Simulation summary

According to DFT (PBEsol), SrRh2P2 (space group I4/mmm) has an elastic stiffness c33 of 98.15 GPa, an elastic stiffness c44 of 26.79 GPa, a VRH Poisson's ratio of 0.303, a longitudinal sound speed in the polycrystalline material of 4.820 km/s, a transverse wave speed c_T in a polycrystalline solid of 2.562 km/s and an elastic Debye temperature θ_D of 326.3 K.
At the DFT (PBEsol) level, D022 TaAl₃ shows an elastic stiffness c33 of 291.0 GPa, an elastic stiffness c44 of 109.8 GPa, a maximum phonon frequency at Γ (simulation cell) of 397.7 cm⁻¹, a VRH Poisson's ratio of 0.188, a longitudinal sound speed in the polycrystalline material of 6.399 km/s and a transverse wave speed c_T in a polycrystalline solid of 3.965 km/s.
At the DFT (PBEsol) level, GeSiC₂ (space group No. 160) shows an elastic stiffness c33 of 462.9 GPa, an elastic stiffness c44 of 109.2 GPa, a VRH Poisson's ratio of 0.179, a longitudinal sound speed in the polycrystalline material of 9.204 km/s, a transverse wave speed c_T in a polycrystalline solid of 5.755 km/s and an elastic Debye temperature θ_D of 834.8 K.
At the DFT (PBEsol) level, HfSiO₄ (space group No. 141) (at 12 GPa) shows an elastic stiffness c33 of 550.2 GPa, an elastic stiffness c44 of 117.7 GPa, a VRH Poisson's ratio of 0.321, a longitudinal sound speed in the polycrystalline material of 7.776 km/s, a transverse wave speed c_T in a polycrystalline solid of 3.996 km/s and an elastic Debye temperature θ_D of 613.0 K.
At the DFT (PBEsol) level, ScInN₂ (space group No. 123) shows an elastic stiffness c33 of 309.9 GPa, an elastic stiffness c44 of 130.1 GPa, a VRH Poisson's ratio of 0.242, a longitudinal sound speed in the polycrystalline material of 7.368 km/s, a transverse wave speed c_T in a polycrystalline solid of 4.296 km/s and an elastic Debye temperature θ_D of 621.8 K.
According to DFT (PBEsol), ScInAlN3 (space group P3m1) has an elastic stiffness c33 of 438.9 GPa, an elastic stiffness c44 of 111.8 GPa, a VRH Poisson's ratio of 0.251, a longitudinal sound speed in the polycrystalline material of 8.033 km/s, a transverse wave speed c_T in a polycrystalline solid of 4.634 km/s and an elastic Debye temperature θ_D of 695.7 K.
According to DFT (PBEsol), CaAl2Si2-type BaMg₂As₂ (space group No. 164) has an elastic stiffness c33 of 91.36 GPa, an elastic stiffness c44 of 40.50 GPa, a VRH Poisson's ratio of 0.213, a longitudinal sound speed in the polycrystalline material of 4.757 km/s, a transverse wave speed c_T in a polycrystalline solid of 2.873 km/s and an elastic Debye temperature θ_D of 317.3 K.
In experiments on AgSbTe2 (alloy, Fm-3m), the longitudinal speed of sound is 2.758 km/s (97% dense, ultrasonic pulse-echo) and the transverse speed of sound is 1.629 km/s (97% dense, ultrasonic pulse-echo). According to DFT (PBEsol), AgSbTe₂ (space group No. 166) has an elastic stiffness c33 of 75.87 GPa, an elastic stiffness c44 of 30.47 GPa, a VRH Poisson's ratio of 0.341, a longitudinal sound speed in the polycrystalline material of 3.469 km/s, a transverse wave speed c_T in a polycrystalline solid of 1.703 km/s and an elastic Debye temperature θ_D of 189.8 K.
When SnS2 (P-3m1) is measured, the C33 is 39 GPa (2H (also labelled 1T), trigonal berndtite, single crystal, 295 K, rho*v_L^2 from time-domain Brillouin scattering velocity). According to PBE+D3(BJ), 2H-SnS₂ (space group No. 164) has an elastic stiffness c33 of 29.77 GPa, an elastic stiffness c44 of 11.26 GPa and a VRH Poisson's ratio of 0.234.
In the lab, unstrained MgH2O2 (brucite, trigonal, P-3m1) shows a C33 of 46.3 GPa (single crystal, 300 K, Brillouin scattering) and a C44 of 21.7 GPa (single crystal, 300 K, Brillouin scattering). According to PBE+D3(BJ), brucite MgH2O2 (space group P-3m1) (+1% biaxial strain in the (0001) plane) has an elastic stiffness c33 of 75.82 GPa, an elastic stiffness c44 of 29.68 GPa, an E_strain of 0.810 meV per atom, an average in-plane stress (σ_xx + σ_yy)/2 (tensile > 0) of 1.986 GPa and a VRH Poisson's ratio of 0.188.
As measured, ZnSe (F-43m) has a Poisson's ratio of 0.28 (polycrystal, CVD), a longitudinal speed of sound of 4.37 km/s, a transverse speed of sound of 2.46 km/s and a Debye temperature of 278.5 K (from elastic constants, ultrasonic elastic constants at low temperature). According to DFT (PBE), wurtzite ZnSe (space group P63mc) has an elastic stiffness c33 of 110.3 GPa, an elastic stiffness c44 of 22.36 GPa, a VRH Poisson's ratio of 0.297, a longitudinal sound speed in the polycrystalline material of 4.254 km/s, a transverse wave speed c_T in a polycrystalline solid of 2.284 km/s and an elastic Debye temperature θ_D of 264.8 K.
According to DFT (PBEsol), GaAl₃N₄ (space group No. 121) has an elastic stiffness c33 of 283.0 GPa, an elastic stiffness c44 of 172.3 GPa, a VRH Poisson's ratio of 0.255, a Vickers hardness H_V from an empirical formula of 17.49 GPa, a longitudinal sound speed in the polycrystalline material of 9.372 km/s and a transverse wave speed c_T in a polycrystalline solid of 5.374 km/s.
At the DFT (PBEsol) level, tetragonal ZrH₂ shows an elastic stiffness c33 of 155.6 GPa, an elastic stiffness c44 of 35.48 GPa, a direction-averaged ω_p of 3.751 eV, a ħω_p,ab of 3.679 eV, a ħω_p,c of 3.892 eV and an orientation-averaged ρλ product of 19.06 10⁻¹⁶ Ω m².
According to DFT (PBEsol), Ti₂HfC₃ (space group No. 139) has an elastic stiffness c33 of 551.0 GPa, an elastic stiffness c44 of 165.3 GPa, a VRH Poisson's ratio of 0.210, a longitudinal sound speed in the polycrystalline material of 7.932 km/s, a transverse wave speed c_T in a polycrystalline solid of 4.804 km/s and an elastic Debye temperature θ_D of 715.9 K.
At the DFT (PBEsol) level, NaBiSe2 (space group R-3m) shows an elastic stiffness c33 of 50.31 GPa, an elastic stiffness c44 of 22.63 GPa, a VRH Poisson's ratio of 0.254, a longitudinal sound speed in the polycrystalline material of 3.313 km/s, a transverse wave speed c_T in a polycrystalline solid of 1.902 km/s and an elastic Debye temperature θ_D of 211.3 K.
According to DFT (PBEsol), Ti₃W₃Al₂ (space group No. 155) has an elastic stiffness c33 of 277.3 GPa, an elastic stiffness c44 of 79.03 GPa, a VRH Poisson's ratio of 0.332, a longitudinal sound speed in the polycrystalline material of 5.233 km/s, a transverse wave speed c_T in a polycrystalline solid of 2.626 km/s and an elastic Debye temperature θ_D of 351.9 K.
According to DFT (PBEsol), Nb₃Ru₂Al (space group No. 123) has an elastic stiffness c33 of 247.8 GPa, an elastic stiffness c44 of 81.37 GPa, a direction-averaged ω_p of 4.357 eV, a ħω_p,ab of 5.013 eV, a ħω_p,c of 2.590 eV and an orientation-averaged ρλ product of 10.61 10⁻¹⁶ Ω m².
At the DFT (PBEsol) level, NaNbO2 (space group P63/mmc) shows an elastic stiffness c33 of 259.5 GPa, an elastic stiffness c44 of 79.33 GPa, a VRH Poisson's ratio of 0.223, a longitudinal sound speed in the polycrystalline material of 7.317 km/s, a transverse wave speed c_T in a polycrystalline solid of 4.371 km/s and an elastic Debye temperature θ_D of 651.1 K.
At the DFT (PBEsol) level, rutile OsO₂ (at 2.5 GPa) shows an elastic stiffness c33 of 712.1 GPa, an elastic stiffness c44 of 102.4 GPa and a VRH Poisson's ratio of 0.372.
According to DFT (PBEsol), Ni₃Sn₂P₂ (space group No. 166) has an elastic stiffness c33 of 189.4 GPa, an elastic stiffness c44 of 51.42 GPa, a VRH Poisson's ratio of 0.341, a longitudinal sound speed in the polycrystalline material of 4.825 km/s, a transverse wave speed c_T in a polycrystalline solid of 2.373 km/s and an elastic Debye temperature θ_D of 320.7 K.
According to DFT (r2SCAN), CoCuAl₃ (space group No. 156) has an elastic stiffness c33 of 302.2 GPa, an elastic stiffness c44 of 90.68 GPa, a direction-averaged ω_p of 4.737 eV, a ħω_p,ab of 5.130 eV, a ħω_p,c of 3.831 eV and an orientation-averaged ρλ product of 15.65 10⁻¹⁶ Ω m².
According to DFT (PBEsol), TiNb₂Ru₃ (space group No. 123) has an elastic stiffness c33 of 324.9 GPa, an elastic stiffness c44 of 81.47 GPa, a VRH Poisson's ratio of 0.360, a longitudinal sound speed in the polycrystalline material of 5.952 km/s, a transverse wave speed c_T in a polycrystalline solid of 2.786 km/s and an elastic Debye temperature θ_D of 378.8 K.
According to DFT (PBEsol), Ge3Si (space group P-4m2) has an elastic stiffness c33 of 126.6 GPa, an elastic stiffness c44 of 65.02 GPa, a VRH Poisson's ratio of 0.212, a Vickers hardness H_V from an empirical formula of 8.050 GPa, a longitudinal sound speed in the polycrystalline material of 5.604 km/s and a transverse wave speed c_T in a polycrystalline solid of 3.388 km/s.
Measurements on CdTiO3 (R-3) find a longitudinal speed of sound of 6.49 km/s (ilmenite structure, polycrystal) and a transverse speed of sound of 3.23 km/s (ilmenite structure, polycrystal). According to DFT (PBEsol), ilmenite CdTiO3 (space group R-3) has an elastic stiffness c33 of 214.2 GPa, an elastic stiffness c44 of 39.28 GPa, a VRH Poisson's ratio of 0.357, a longitudinal sound speed in the polycrystalline material of 6.360 km/s, a transverse wave speed c_T in a polycrystalline solid of 2.996 km/s and an elastic Debye temperature θ_D of 441.2 K.